| compound | space group | method | cell volume per atom [A^3/atom] | measured |
|---|---|---|---|---|
| GaTlGeSiO6 | I4_1/a, no. 88 | r2SCAN meta-GGA | 16 | - |
| V2Ca2O7 | Pnma, no. 62 | r²SCAN+U | 15 | - |
| CdMgBaAs2 | Cmme, no. 67 | HSE06+D3 | 24 | - |
| SrMnC2O6 | R32, no. 155 | r²SCAN+U | 12 | - |
| Ti6ScC3 | R-3m, no. 166 | r2SCAN meta-GGA | 14 | - |
| CrKr2F10 | R-3m, no. 166 | r²SCANh | 19 | - |
| RbNi2P2 | C2/m | r2SCAN meta-GGA | 20 | - |
| AlBe2PN4 | Pc, no. 7 | HSE06 hybrid DFT | 8 | - |
| Nb2Bi2Li2O9 | P-3c1, no. 165 | HSE06 hybrid DFT | 15 | - |
| monoclinic BiBaO3 | C2/m, no. 12 | r2SCAN meta-GGA | 17 | volume = 16.42 Å³/atom (diffraction) |
| ScNbO4 | I41 | HSE06 hybrid DFT | 12 | - |
| PtAg2O3 | Cm, no. 8 | r2SCAN meta-GGA | 14 | - |
| ZnMg11La | C2/m, no. 12 | r2SCAN meta-GGA | 23 | - |
| Sc6SeS4 | C2/m, no. 12 | r2SCAN meta-GGA | 19 | - |
| WRhO4 | Cmmm, no. 65 | r²SCAN+U | 11 | - |
| orthorhombic WO2 | - | HSE06 hybrid DFT | 11 | WO2 (P21/c): volume = 11.09 Å³/atom (diffraction) |